Relaxed structures from a DFT study of Rh on Pb's site in Pb2ZrTiO6 (R3m)

They can include metastable forms and reference structures, such as a clean host or a free molecule. Learned potentials proposed many of the starting structures, and made any amorphous part.

A periodic cell (O78Pb25RhTi13Zr13, charge +3, atomic moments summing to 1.9 μB), relaxed in r2SCAN:
130
Lattice="11.4679 -3.3105 4.7477 8.6009 1.6552 -9.4954 2.867 8.2762 9.4954" pbc="T T T"
O 9.999 2.392 -7.597
Ti 8.6 1.726 -6.177
O 12.866 0.802 -5.38
O 7.247 0.663 -5.305
O 9.989 0.803 -5.257
O 15.74 0.82 -5.322
O 8.598 3.291 -5.249
Pb 11.484 3.326 -4.811
Zr 17.375 -0.073 -3.851
Zr 11.47 0.016 -3.865
Zr 8.619 4.994 -3.866
O 15.681 -0.818 -2.875
O 11.495 1.745 -2.878
O 17.257 1.713 -2.886
O 5.818 1.775 -2.87
O 10.077 4.034 -2.859
O 12.784 4.106 -2.922
O 7.03 4.195 -2.863
O 12.937 -0.966 -2.85
O 18.652 -1.012 -2.687
Pb 14.513 1.682 -2.522
Pb 8.655 1.752 -2.457
Pb 11.419 6.715 -2.494
Ti 14.351 -1.594 -1.533
Ti 5.746 3.328 -1.515
Ti 11.509 3.29 -1.545
Ti 17.221 3.323 -1.522
O 8.606 0.025 -0.596
O 4.339 2.384 -0.589
O 10.094 2.437 -0.567
O 15.847 2.356 -0.579
O 12.95 2.528 -0.58
O 18.678 2.508 -0.596
O 7.205 2.551 -0.566
O 11.486 4.964 -0.615
O 10.059 7.422 -0.578
O 14.314 -0.025 -0.53
O 17.104 4.929 -0.534
O 2.72 -0.093 -0.41
O 12.986 7.432 -0.432
Pb 5.713 0.047 -0.08
Pb 17.187 0.096 -0.08
Pb 8.454 4.968 -0.057
Pb 14.321 5.036 -0.104
Pb 11.476 0.063 -0.045
Zr 14.337 1.725 0.839
Zr 11.379 6.415 0.825
Rh 12.954 9.035 0.757
Zr 8.609 1.656 0.855
Zr 2.921 1.791 0.89
O 4.397 0.792 1.834
O 15.522 6.021 1.781
O 11.629 8.308 1.847
O 11.504 -1.511 1.899
O 7.095 0.704 1.853
O 15.773 0.678 1.881
O 10.142 0.806 1.869
O 12.847 0.815 1.876
O 2.918 3.443 1.932
O 8.667 3.383 1.891
O 20.159 3.441 1.864
O 14.504 3.471 1.853
O 7.129 5.62 1.886
O 12.868 5.588 1.89
O 18.637 5.691 1.933
O 9.845 5.81 1.909
Pb 14.363 -1.372 2.21
Pb 8.709 -1.673 2.345
Pb 11.292 3.19 2.292
Pb 17.288 3.336 2.295
Pb 5.757 3.469 2.288
Pb 8.58 8.348 2.285
Pb 14.837 8.061 2.402
Ti 5.83 0.08 3.207
Ti 14.282 4.897 3.202
Ti 11.502 -0.033 3.276
Ti 8.575 4.982 3.276
Ti 20.121 4.97 3.277
O 15.811 4.222 4.129
O 14.29 6.684 4.06
O 10.025 -0.811 4.175
O 13 -0.695 4.185
O 5.692 1.632 4.196
O 17.149 1.645 4.186
O 11.436 1.663 4.182
O 18.696 4.046 4.193
O 7.178 4.065 4.192
O 4.34 4.216 4.184
O 10.042 4.175 4.191
O 8.476 6.595 4.22
O 19.959 6.604 4.218
O 12.998 4.082 4.253
Pb 5.745 6.82 4.528
Pb 11.499 6.776 4.628
Pb 8.638 1.607 4.704
Pb 14.27 1.751 4.698
Pb 17.375 6.667 4.682
Zr 5.753 3.294 5.607
Zr 11.464 3.36 5.617
Zr 17.161 3.359 5.594
Zr 8.633 8.339 5.607
O 7.192 2.3 6.634
O 12.901 2.342 6.643
O 9.931 2.441 6.617
O 15.623 2.534 6.645
O 17.32 5.052 6.645
O 4.347 7.285 6.644
O 10.053 7.307 6.636
O 12.806 7.367 6.595
O 7.032 7.482 6.612
O 5.763 4.998 6.717
O 11.444 5.032 6.7
Pb 8.835 5.096 6.931
Pb 11.491 0.198 7.032
Pb 14.359 5.062 7.082
Ti 5.876 6.519 7.769
Ti 14.356 1.7 8.023
Ti 11.536 6.661 7.996
O 12.927 0.815 8.949
O 15.845 5.685 8.943
O 18.673 5.816 8.912
O 7.252 5.903 8.853
O 12.962 5.858 8.942
O 14.229 3.326 8.976
O 10.087 5.796 8.971
Pb 11.608 3.331 9.43
Zr 8.705 4.919 10.251
Zr 14.387 5.001 10.437
O 12.775 4.173 11.383
O 8.41 6.689 11.363

A periodic cell (O78Pb25RhTi13Zr13, charge -1), relaxed in r2SCAN with forces of up to 0.10 eV/Å left:
130
Lattice="11.4679 -3.3105 4.7477 8.6009 1.6552 -9.4954 2.867 8.2762 9.4954" pbc="T T T"
O 9.792 2.52 -7.636
Ti 8.589 1.676 -6.259
O 10.056 0.808 -5.368
O 8.612 3.285 -5.26
O 7.216 0.727 -5.248
O 12.975 0.843 -5.198
Pb 11.441 3.303 -4.767
Zr 11.434 0.004 -3.879
Zr 17.285 -0.045 -3.86
Zr 8.572 4.953 -3.872
O 15.593 -0.797 -2.92
O 5.762 1.75 -2.863
O 11.414 1.763 -2.879
O 17.146 1.756 -2.892
O 7.042 4.112 -2.868
O 12.781 4.097 -2.888
O 12.905 -0.895 -2.819
O 10.095 4.124 -2.845
O 18.5 -0.897 -2.58
Pb 14.391 1.579 -2.48
Pb 11.368 6.593 -2.455
Pb 8.557 1.666 -2.436
Ti 14.32 -1.657 -1.508
Ti 5.687 3.295 -1.492
Ti 11.467 3.296 -1.497
Ti 17.182 3.296 -1.519
O 8.532 0.001 -0.57
O 14.313 -0.001 -0.573
O 2.757 0.058 -0.641
O 7.162 2.489 -0.575
O 10.03 2.46 -0.56
O 12.893 2.484 -0.585
O 15.759 2.471 -0.571
O 18.617 2.47 -0.593
O 11.478 4.955 -0.557
O 17.183 4.967 -0.582
O 9.931 7.326 -0.585
O 12.802 7.47 -0.63
O 4.314 2.448 -0.519
Pb 17.205 -0.012 -0.052
Pb 5.735 0.037 -0.021
Pb 11.44 0.024 -0.029
Pb 14.302 4.929 -0.015
Pb 8.566 5.001 -0.036
Rh 12.703 9.192 0.538
Zr 2.819 1.648 0.866
Zr 8.584 1.677 0.878
Zr 14.322 1.651 0.866
Zr 11.435 6.627 0.859
Zr 17.191 6.603 0.869
O 12.77 0.815 1.845
O 14.284 3.415 1.847
O 20.023 3.415 1.849
O 11.541 -1.551 1.894
O 4.294 0.688 1.886
O 10.071 0.725 1.873
O 15.796 0.743 1.907
O 7.022 0.818 1.851
O 2.849 3.383 1.895
O 8.591 3.401 1.897
O 7.212 5.712 1.866
O 15.677 5.717 1.889
O 18.698 5.737 1.868
O 9.925 5.755 1.88
O 12.974 5.793 1.876
O 11.324 8.403 1.877
Pb 8.501 -1.648 2.335
Pb 14.168 -1.588 2.276
Pb 11.444 3.308 2.312
Pb 17.215 3.296 2.323
Pb 5.737 3.361 2.311
Pb 14.508 8.169 2.304
Pb 8.697 8.381 2.296
Ti 5.722 0.021 3.275
Ti 11.42 -0.018 3.273
Ti 14.319 4.949 3.27
Ti 8.579 4.994 3.257
Ti 20.067 4.974 3.264
O 7.187 -0.773 4.162
O 10.011 -0.803 4.217
O 12.963 -0.678 4.162
O 17.178 1.643 4.187
O 5.704 1.689 4.162
O 11.4 1.668 4.154
O 12.871 4.091 4.153
O 15.734 4.087 4.169
O 18.587 4.122 4.157
O 4.28 4.176 4.191
O 7.13 4.157 4.176
O 10.006 4.159 4.193
O 8.567 6.62 4.192
O 19.946 6.611 4.204
O 14.309 6.536 4.274
Pb 8.587 1.625 4.708
Pb 14.296 1.629 4.695
Pb 5.682 6.633 4.68
Pb 17.222 6.649 4.72
Pb 11.422 6.693 4.696
Zr 5.716 3.313 5.632
Zr 11.447 3.331 5.615
Zr 17.177 3.319 5.622
Zr 8.568 8.282 5.63
O 7.23 2.442 6.623
O 9.933 2.426 6.616
O 12.938 2.372 6.602
O 15.654 2.442 6.636
O 5.712 5.063 6.644
O 11.457 5.055 6.646
O 17.177 5.078 6.615
O 10.06 7.349 6.635
O 4.375 7.375 6.558
O 7.049 7.388 6.627
O 12.752 7.432 6.622
Pb 11.503 0.059 7.046
Pb 8.629 4.965 7.045
Pb 14.338 5.037 7.068
Ti 5.731 6.609 7.93
Ti 14.325 1.676 7.992
Ti 11.444 6.628 7.997
O 12.872 0.83 8.92
O 14.278 3.322 8.923
O 10.008 5.779 8.926
O 12.9 5.837 8.942
O 15.777 5.761 8.934
O 18.659 5.841 8.91
O 7.108 5.826 8.964
Pb 11.436 3.293 9.462
Zr 14.291 4.965 10.409
O 12.781 4.073 11.393
O 8.656 6.705 11.39

A periodic cell (O78Pb25RhTi13Zr13, atomic moments summing to 0.9 μB), relaxed in r2SCAN:
130
Lattice="11.4679 -3.3105 4.7477 8.6009 1.6552 -9.4954 2.867 8.2762 9.4954" pbc="T T T"
O 9.899 2.513 -7.603
Ti 8.625 1.701 -6.234
O 7.214 0.792 -5.278
O 12.922 0.844 -5.334
O 10.036 0.878 -5.282
O 15.776 0.87 -5.349
O 8.64 3.35 -5.298
Pb 11.459 3.318 -4.788
Zr 11.46 0.036 -3.876
Zr 17.32 -0.008 -3.871
Zr 8.606 4.988 -3.876
O 12.979 -0.852 -2.869
O 15.673 -0.809 -2.912
O 5.776 1.789 -2.875
O 11.487 1.784 -2.881
O 17.212 1.795 -2.91
O 7.076 4.146 -2.872
O 10.127 4.123 -2.874
O 12.82 4.116 -2.891
O 18.59 -0.859 -2.65
Pb 8.597 1.699 -2.45
Pb 14.377 1.659 -2.47
Pb 11.384 6.704 -2.462
Ti 14.351 -1.612 -1.521
Ti 5.723 3.333 -1.512
Ti 17.21 3.325 -1.53
Ti 11.49 3.354 -1.515
O 8.596 0.036 -0.594
O 14.341 0.039 -0.582
O 2.83 0.053 -0.605
O 4.315 2.501 -0.567
O 7.169 2.509 -0.573
O 10.052 2.498 -0.58
O 12.924 2.531 -0.585
O 15.787 2.491 -0.598
O 18.649 2.511 -0.598
O 11.483 4.996 -0.58
O 17.194 4.992 -0.586
O 9.992 7.394 -0.589
O 12.881 7.49 -0.598
Pb 17.209 0.028 -0.064
Pb 5.745 0.068 -0.052
Pb 14.326 5.004 -0.051
Pb 11.484 0.075 -0.046
Pb 8.58 5.035 -0.048
Rh 12.822 9.177 0.611
Zr 2.871 1.713 0.861
Zr 8.617 1.704 0.857
Zr 14.349 1.702 0.855
Zr 11.445 6.634 0.858
O 4.393 0.828 1.85
O 7.099 0.757 1.844
O 12.82 0.843 1.849
O 14.401 3.469 1.845
O 15.643 5.877 1.848
O 11.542 -1.506 1.879
O 10.121 0.786 1.853
O 15.837 0.784 1.873
O 2.867 3.439 1.881
O 8.624 3.423 1.883
O 20.078 3.443 1.851
O 7.223 5.727 1.862
O 12.957 5.738 1.852
O 9.932 5.783 1.867
O 18.726 5.764 1.871
O 11.42 8.405 1.91
Pb 8.609 -1.582 2.336
Pb 14.237 -1.543 2.278
Pb 11.414 3.347 2.299
Pb 17.253 3.309 2.316
Pb 5.748 3.424 2.292
Pb 8.699 8.447 2.281
Pb 14.666 8.128 2.353
Ti 5.775 0.073 3.228
Ti 14.33 4.954 3.231
Ti 11.47 0.025 3.257
Ti 8.594 5.028 3.251
Ti 20.095 5.021 3.262
O 14.345 6.656 4.148
O 10.017 -0.755 4.166
O 12.972 -0.676 4.159
O 5.745 1.694 4.163
O 11.446 1.703 4.154
O 17.199 1.688 4.161
O 12.921 4.149 4.167
O 18.642 4.149 4.162
O 4.316 4.199 4.165
O 7.162 4.175 4.169
O 10.045 4.193 4.169
O 15.779 4.173 4.151
O 8.59 6.648 4.188
O 20.004 6.648 4.19
Pb 5.7 6.68 4.648
Pb 8.614 1.667 4.7
Pb 14.316 1.683 4.692
Pb 11.451 6.707 4.691
Pb 17.279 6.684 4.713
Zr 5.734 3.34 5.615
Zr 11.475 3.356 5.611
Zr 17.206 3.362 5.61
Zr 8.606 8.319 5.614
O 12.978 2.441 6.606
O 7.254 2.467 6.61
O 9.948 2.484 6.61
O 15.686 2.472 6.615
O 5.748 5.097 6.618
O 11.459 5.091 6.63
O 17.214 5.102 6.62
O 4.398 7.404 6.569
O 7.073 7.441 6.612
O 10.113 7.413 6.619
O 12.819 7.416 6.616
Pb 8.68 4.967 7.009
Pb 11.492 0.048 7.054
Pb 14.36 5.041 7.069
Ti 5.807 6.622 7.883
Ti 14.341 1.702 7.986
Ti 11.486 6.66 7.988
O 12.901 0.879 8.919
O 14.331 3.356 8.914
O 7.167 5.837 8.897
O 10.038 5.829 8.92
O 12.919 5.843 8.933
O 15.799 5.806 8.919
O 18.678 5.868 8.904
Pb 11.504 3.313 9.453
Zr 8.655 4.969 10.322
Zr 14.337 5.013 10.396
O 12.828 4.095 11.375
O 8.524 6.73 11.354

A periodic cell (O78Pb25RhTi13Zr13, charge +2, atomic moments summing to 0.9 μB), relaxed in r2SCAN:
130
Lattice="11.4679 -3.3105 4.7477 8.6009 1.6552 -9.4954 2.867 8.2762 9.4954" pbc="T T T"
Ti 8.497 1.611 -6.277
O 10.25 1.03 -5.377
O 8.691 3.324 -5.36
O 13.11 0.665 -5.212
O 7.353 0.727 -5.125
Pb 11.342 3.227 -4.812
Zr 11.458 -0.015 -3.893
Zr 8.589 4.927 -3.876
Zr 17.265 -0.066 -3.849
O 15.614 -0.795 -2.91
O 17.343 1.725 -2.879
O 7.049 4.096 -2.855
O 12.894 -1.017 -2.789
O 5.817 1.708 -2.823
O 11.594 1.693 -2.833
O 10.057 3.946 -2.815
O 12.801 4.139 -2.768
O 18.492 -1.048 -2.583
Pb 8.56 1.648 -2.453
Pb 14.346 1.661 -2.471
Pb 11.391 6.717 -2.489
Ti 14.292 -1.659 -1.472
Ti 5.783 3.322 -1.484
Ti 17.199 3.286 -1.495
Ti 11.469 3.36 -1.503
O 2.38 0.079 -0.66
O 14.284 -0.015 -0.559
O 17.085 4.956 -0.567
O 12.95 7.278 -0.556
O 8.438 -0.042 -0.524
O 4.4 2.321 -0.516
O 10.132 2.269 -0.515
O 12.903 2.425 -0.543
O 15.81 2.378 -0.549
O 7.247 2.531 -0.537
O 18.659 2.531 -0.54
O 11.383 4.873 -0.454
O 10.023 7.432 -0.549
Pb 11.532 0.257 -0.357
Pb 5.869 -0.035 -0.08
Pb 17.15 -0.036 -0.065
Pb 8.629 5.02 -0.031
Pb 14.249 4.993 -0.037
Zr 3.04 1.712 0.914
Zr 8.616 1.657 0.904
Zr 14.363 1.677 0.887
Zr 17.158 6.598 0.87
Zr 11.442 6.762 0.874
O 1.083 0.975 1.526
O 12.743 0.737 1.834
O 15.786 0.65 1.92
O 7.001 0.867 1.857
O 20.061 3.348 1.907
O 8.715 3.363 1.938
O 14.376 3.38 1.913
O 7.222 5.634 1.899
O 12.895 5.641 1.888
O 18.645 5.638 1.884
O 9.958 5.761 1.892
O 15.618 5.791 1.892
O 10 0.479 1.965
O 4.264 0.554 1.965
O 2.986 3.329 2.021
O 11.65 8.33 2.06
Pb 8.423 -1.717 2.234
Pb 14.478 -1.622 2.188
Pb 11.463 3.624 2.211
Pb 5.823 3.382 2.336
Pb 17.295 3.353 2.307
Pb 8.458 8.335 2.301
Pb 14.253 8.261 2.284
O 11.727 -1.924 2.396
Ti 11.459 0.185 3.106
Ti 5.757 -0.01 3.281
Ti 8.609 4.984 3.281
Ti 14.349 4.964 3.263
Ti 20.077 4.976 3.264
O 7.364 -0.707 4.153
O 13.037 -0.672 4.215
O 5.696 1.639 4.205
O 11.362 1.637 4.187
O 17.143 1.619 4.206
O 12.978 4.034 4.218
O 7.239 4.059 4.222
O 18.666 4.052 4.205
O 15.787 4.157 4.216
O 10.113 4.275 4.23
O 8.535 6.631 4.201
O 14.242 6.613 4.182
O 19.944 6.609 4.178
O 4.381 4.291 4.253
Rh 12.035 -2.315 4.372
O 10.469 -1.115 4.492
Pb 8.518 1.655 4.716
Pb 14.358 1.823 4.7
Pb 5.645 6.596 4.673
Pb 11.408 6.638 4.724
Pb 17.204 6.665 4.719
Zr 11.453 3.309 5.63
Zr 17.211 3.318 5.642
Zr 5.692 3.293 5.655
Zr 8.579 8.24 5.664
O 4.257 7.067 6.549
O 7.204 2.308 6.617
O 12.96 2.322 6.609
O 15.656 2.459 6.616
O 9.909 2.524 6.665
O 5.934 5.026 6.701
O 11.661 5.028 6.692
O 17.345 5.022 6.715
O 10.03 7.235 6.68
O 12.757 7.511 6.654
O 6.949 7.562 6.68
Pb 11.464 0.023 7.014
Pb 8.549 4.912 7.05
Pb 14.223 4.981 7.067
Ti 14.33 1.654 8.027
Ti 5.672 6.574 7.964
Ti 11.457 6.595 8.031
O 14.267 3.342 8.902
O 18.761 5.929 8.932
O 12.956 0.833 9.012
O 10.087 5.689 8.971
O 12.98 5.905 9.01
O 7.158 5.96 8.988
O 15.881 5.732 9.095
Pb 11.43 3.25 9.452
Zr 14.317 4.96 10.407
O 12.775 4.023 11.36
O 8.828 6.676 11.409

A periodic cell (O78Pb25RhTi13Zr13, charge +4, atomic moments summing to 2.9 μB), relaxed in r2SCAN:
130
Lattice="11.4679 -3.3105 4.7477 8.6009 1.6552 -9.4954 2.867 8.2762 9.4954" pbc="T T T"
O 9.808 2.402 -7.848
Ti 8.524 1.689 -6.21
O 10.271 0.859 -5.59
O 13.038 0.627 -5.259
O 7.396 0.653 -5.171
O 8.682 3.238 -5.246
Pb 11.467 3.305 -4.855
Zr 8.577 4.961 -3.882
Zr 17.341 -0.086 -3.842
Zr 11.477 -0.031 -3.82
O 15.616 -0.737 -2.871
O 17.306 1.718 -2.897
O 11.44 1.77 -2.92
O 12.737 4.146 -2.906
O 6.998 4.182 -2.863
O 12.882 -0.978 -2.766
O 5.795 1.739 -2.835
O 10.059 4.105 -2.809
O 18.593 -1.002 -2.597
Pb 14.509 1.649 -2.534
Pb 8.638 1.708 -2.452
Pb 11.313 6.49 -2.546
Ti 14.328 -1.612 -1.495
Ti 5.755 3.332 -1.523
Ti 11.486 3.263 -1.543
Ti 17.176 3.35 -1.491
O 8.419 0.012 -0.566
O 15.838 2.287 -0.589
O 10.084 2.391 -0.554
O 12.952 2.543 -0.591
O 18.649 2.498 -0.584
O 7.218 2.602 -0.564
O 11.469 4.951 -0.59
O 10.027 7.401 -0.6
O 14.266 -0.06 -0.457
O 2.607 -0.04 -0.542
O 4.388 2.328 -0.515
O 16.97 4.898 -0.442
O 12.933 7.501 -0.41
Pb 5.796 -0.009 -0.142
Pb 17.116 0.101 -0.099
Pb 8.41 4.949 -0.086
Pb 14.291 5.046 -0.093
Pb 11.482 0.045 -0.029
Rh 12.758 9.119 0.579
Zr 2.923 1.799 0.808
Zr 11.322 6.417 0.845
Zr 8.59 1.655 0.873
Zr 14.318 1.752 0.86
O 20.172 3.435 1.845
O 14.561 3.558 1.788
O 15.394 6.304 1.848
O 11.524 8.339 1.78
O 11.584 -1.519 1.885
O 4.048 0.424 1.924
O 10.064 0.727 1.891
O 15.724 0.669 1.919
O 6.921 0.915 1.852
O 12.78 0.925 1.897
O 8.653 3.386 1.912
O 7.093 5.627 1.887
O 12.799 5.59 1.935
O 18.54 5.625 1.935
O 9.794 5.806 1.907
O 2.963 3.376 1.967
Pb 14.358 -1.404 2.169
Pb 8.43 8.222 2.236
Pb 8.727 -1.755 2.312
Pb 11.319 3.188 2.299
Pb 5.801 3.422 2.286
Pb 17.243 3.373 2.259
Pb 14.727 8.305 2.5
Ti 5.877 0.024 3.24
Ti 14.23 4.983 3.244
Ti 11.467 -0.046 3.28
Ti 20.098 4.942 3.276
Ti 8.564 4.961 3.28
O 15.812 4.273 4.096
O 10.073 -0.895 4.195
O 7.235 -0.707 4.214
O 13.019 -0.637 4.188
O 5.568 1.633 4.173
O 11.332 1.647 4.207
O 17.111 1.638 4.2
O 7.169 4.049 4.2
O 12.973 4.012 4.219
O 18.691 4.026 4.202
O 10.038 4.225 4.227
O 4.333 4.29 4.218
O 8.447 6.619 4.177
O 14.184 6.626 4.208
O 19.905 6.601 4.219
Pb 5.684 6.706 4.504
Pb 8.644 1.568 4.71
Pb 14.241 1.762 4.671
Pb 11.456 6.65 4.662
Pb 17.326 6.641 4.665
Zr 5.725 3.266 5.605
Zr 11.43 3.337 5.635
Zr 17.119 3.341 5.568
Zr 8.624 8.332 5.591
O 12.87 2.278 6.618
O 15.564 2.584 6.638
O 17.366 5.05 6.64
O 4.321 7.232 6.607
O 7 7.491 6.573
O 12.67 7.55 6.598
O 7.154 2.261 6.651
O 9.899 2.492 6.69
O 5.803 4.982 6.725
O 11.561 5.059 6.666
O 9.95 7.21 6.663
Pb 11.43 0.187 7.027
Pb 8.733 5.088 6.961
Pb 14.326 4.983 7.086
Ti 5.859 6.553 7.721
Ti 14.326 1.673 8.022
Ti 11.501 6.648 7.996
O 14.154 3.346 8.944
O 12.961 5.945 8.944
O 18.73 5.884 8.897
O 7.247 5.969 8.853
O 12.922 0.805 8.965
O 15.869 5.631 8.96
O 10.086 5.7 8.957
Pb 11.53 3.322 9.448
Zr 8.649 5.004 10.307
Zr 14.37 4.963 10.432
O 12.692 4.248 11.376
O 8.669 6.733 11.391

A periodic cell (O36Pb11RhTi6Zr6, charge +1), relaxed in r2SCAN with forces of up to 0.18 eV/Å left:
60
Lattice="5.7339 -6.621 -4.7477 -2.867 8.2762 -4.7477 5.7339 6.621 4.7477" pbc="T T T"
O 4.101 2.188 -7.828
Ti 2.831 1.695 -6.185
O 5.694 -1.594 -5.386
O 2.809 3.383 -5.413
O 4.325 5.847 -5.283
O 1.393 5.893 -5.287
O 4.267 0.984 -5.226
O 7.234 6.236 -5.079
O -1.515 6.267 -5.047
Pb 5.643 3.24 -4.798
Rh 8.57 7.669 -4.251
Zr 8.554 4.862 -3.969
Zr 5.714 0.019 -3.926
Zr 2.846 5.02 -3.917
O 7.266 8.771 -3.1
O 7.188 -0.978 -2.913
O 4.247 -0.943 -2.901
O 4.328 4.04 -2.899
O 1.345 4.114 -2.908
O 7.06 4.062 -2.907
O 1.52 9.138 -2.925
O 4.244 9.055 -2.884
O 5.741 1.721 -2.799
O 2.841 6.731 -2.819
O 8.61 6.582 -2.659
Pb -0.089 6.445 -2.588
Pb 5.617 -3.073 -2.488
Pb 8.522 1.677 -2.483
Pb 2.872 1.776 -2.497
Pb 5.684 6.705 -2.473
Ti 8.592 -1.554 -1.49
Ti 2.789 -1.54 -1.513
Ti -0.031 3.287 -1.512
Ti 5.706 3.364 -1.502
Ti 2.834 8.238 -1.536
O 3.018 0.142 -0.685
O 8.396 0.124 -0.695
O 2.821 10.052 -0.677
O 9.985 2.591 -0.566
O 5.719 5.041 -0.591
O 1.457 2.621 -0.542
O 4.305 2.589 -0.497
O 7.149 2.604 -0.506
O 1.439 7.555 -0.505
O 4.272 7.551 -0.527
O 7.099 7.583 -0.534
Pb 5.673 0.054 -0.119
Pb 2.822 4.905 -0.057
Pb 5.759 9.852 -0.064
Pb 8.556 4.893 -0.048
Zr 2.741 1.62 0.832
Zr 8.614 1.657 0.845
Zr 5.693 6.615 0.911
O 4.39 10.763 1.817
O 4.156 5.775 1.876
O 7.267 5.761 1.865
O 5.726 8.402 1.901
Pb 5.511 3.105 2.034
O 2.969 3.329 1.983
O 8.613 3.362 1.97

A periodic cell (O78Pb25RhTi13Zr13, charge +1), relaxed in r2SCAN:
130
Lattice="11.4679 -3.3105 4.7477 8.6009 1.6552 -9.4954 2.867 8.2762 9.4954" pbc="T T T"
Ti 8.532 1.619 -6.312
O 10.253 1.018 -5.375
O 8.683 3.323 -5.352
O 7.351 0.722 -5.161
O 13.111 0.66 -5.224
Pb 11.36 3.215 -4.803
Zr 17.301 -0.054 -3.874
Zr 11.473 -0.024 -3.893
Zr 8.59 4.924 -3.882
O 15.633 -0.799 -2.927
O 11.598 1.695 -2.851
O 17.324 1.728 -2.88
O 7.05 4.104 -2.856
O 12.914 -1.015 -2.8
O 5.838 1.705 -2.837
O 10.06 3.937 -2.824
O 12.799 4.139 -2.776
O 18.511 -1.039 -2.602
Pb 8.559 1.643 -2.462
Pb 14.385 1.636 -2.467
Pb 11.406 6.716 -2.489
Ti 14.296 -1.667 -1.479
Ti 5.77 3.306 -1.478
Ti 17.222 3.272 -1.498
Ti 11.476 3.35 -1.509
O 2.439 0.037 -0.619
O 14.302 -0.019 -0.57
O 15.81 2.38 -0.554
O 17.086 4.957 -0.579
O 12.959 7.262 -0.566
O 10.038 7.428 -0.558
O 8.448 -0.046 -0.536
O 4.396 2.314 -0.524
O 10.135 2.263 -0.527
O 12.905 2.417 -0.547
O 7.249 2.528 -0.544
O 18.656 2.54 -0.526
O 11.377 4.866 -0.464
Pb 11.529 0.247 -0.318
Pb 17.161 -0.051 -0.06
Pb 5.856 -0.041 -0.069
Pb 8.634 5.021 -0.039
Pb 14.278 4.983 -0.041
Zr 2.989 1.664 0.912
Zr 8.613 1.659 0.893
Zr 14.361 1.665 0.882
Zr 17.174 6.591 0.869
Zr 11.454 6.744 0.867
O 1.123 0.949 1.599
O 12.752 0.72 1.82
O 10.017 0.505 1.93
O 15.785 0.631 1.911
O 7.014 0.855 1.853
O 20.086 3.345 1.904
O 8.724 3.363 1.924
O 14.386 3.368 1.908
O 7.22 5.619 1.885
O 12.903 5.624 1.876
O 18.652 5.618 1.876
O 9.958 5.759 1.882
O 15.628 5.778 1.881
O 4.281 0.555 1.956
O 2.949 3.332 1.988
O 11.655 8.31 2.055
Pb 8.474 -1.701 2.244
Pb 14.451 -1.61 2.21
Pb 11.472 3.595 2.221
O 11.688 -1.877 2.336
Pb 17.294 3.339 2.303
Pb 5.801 3.39 2.326
Pb 14.259 8.279 2.275
Pb 8.488 8.358 2.298
Ti 11.442 0.144 3.119
Ti 5.762 -0.014 3.271
Ti 8.611 4.981 3.267
Ti 14.354 4.958 3.261
Ti 20.087 4.967 3.255
O 7.361 -0.719 4.142
O 13.038 -0.689 4.198
O 5.697 1.629 4.199
O 11.374 1.629 4.185
O 17.139 1.61 4.202
O 12.977 4.033 4.205
O 18.679 4.035 4.197
O 7.238 4.054 4.205
O 15.798 4.151 4.209
O 4.38 4.27 4.232
O 10.118 4.266 4.215
O 8.531 6.625 4.189
O 14.243 6.604 4.175
O 19.947 6.597 4.175
Rh 12.029 -2.339 4.331
O 10.402 -1.076 4.419
Pb 8.529 1.65 4.721
Pb 14.361 1.778 4.709
Pb 5.669 6.585 4.693
Pb 11.423 6.643 4.709
Pb 17.23 6.674 4.716
Zr 5.696 3.286 5.647
Zr 11.451 3.297 5.622
Zr 17.215 3.32 5.638
Zr 8.59 8.237 5.652
O 7.205 2.316 6.611
O 12.981 2.349 6.604
O 15.674 2.437 6.612
O 4.27 7.086 6.561
O 12.769 7.502 6.644
O 9.902 2.528 6.655
O 5.934 5.023 6.679
O 11.673 5.02 6.682
O 17.354 5.019 6.711
O 10.049 7.238 6.664
O 6.969 7.543 6.664
Pb 11.54 -0.06 6.982
Pb 8.518 4.904 7.046
Pb 14.201 4.96 7.055
Ti 14.33 1.652 8.019
Ti 5.674 6.601 7.984
Ti 11.454 6.592 8.022
O 14.277 3.333 8.899
O 18.771 5.923 8.925
O 12.96 0.826 9.001
O 10.095 5.684 8.965
O 7.169 5.942 8.979
O 12.984 5.895 8.997
O 15.892 5.733 9.091
Pb 11.444 3.242 9.448
Zr 14.327 4.97 10.404
O 12.784 4.025 11.356
O 8.831 6.671 11.397

A periodic cell (O36Pb11RhTi6Zr6, charge +3, atomic moments summing to 1.9 μB), relaxed in r2SCAN with forces of up to 0.23 eV/Å left:
60
Lattice="5.7339 -6.621 -4.7477 -2.867 8.2762 -4.7477 5.7339 6.621 4.7477" pbc="T T T"
O 3.85 2.524 -7.858
Ti 2.884 1.671 -6.115
O 4.317 0.771 -5.401
O 7.143 5.525 -5.421
O 1.506 5.794 -5.374
O 5.742 -1.774 -5.217
O 2.894 3.239 -5.18
O 4.377 5.782 -5.239
O 4.73 -4.59 -5.002
Pb 2.878 -1.566 -4.852
Pb 5.83 3.399 -4.862
Rh 7.973 8.607 -4.204
Zr 8.616 5.02 -3.979
Zr 5.807 0.004 -3.868
Zr 2.921 4.966 -3.908
O 8.284 6.952 -3.209
O 4.262 -0.855 -2.871
O 5.725 1.769 -2.872
O 7.08 4.132 -2.892
O 1.24 4.221 -2.903
O 2.746 6.745 -2.908
O 4.083 9.134 -2.808
O 7.27 -0.856 -2.713
Pb 8.596 1.975 -2.717
O 4.354 4.164 -2.721
O 1.342 9.091 -2.722
Pb 5.656 -3.142 -2.555
O 7.066 9.126 -2.638
Pb 2.961 1.489 -2.514
Pb 0.177 6.566 -2.485
Pb 5.721 6.501 -2.421
Ti 0.177 3.315 -1.574
Ti 2.801 -1.711 -1.541
Ti 8.633 -1.674 -1.505
Ti 5.7 3.303 -1.513
Ti 2.875 8.251 -1.504
O 7.305 2.502 -0.664
O 1.641 2.573 -0.712
O 1.469 7.316 -0.556
O 4.317 7.379 -0.59
O 3.017 -0.034 -0.541
O 5.806 4.93 -0.494
O 7.255 7.35 -0.517
O 4.437 12.277 -0.483
O 4.435 2.434 -0.438
O 2.859 9.771 -0.354
O 9.022 -0.187 -0.206
Pb 5.483 -0.103 -0.166
Pb 2.889 4.943 -0.084
Pb 5.687 9.966 -0.087
Zr 2.761 1.595 0.818
Zr 8.337 1.7 0.856
Zr 5.727 6.613 0.936
O 2.853 3.377 1.847
O 8.659 3.418 1.835
O 4.272 5.657 1.938
O 5.7 8.423 1.858
O 7.3 5.797 1.953
Pb 5.412 3.266 2.074
O 4.199 10.672 2.061
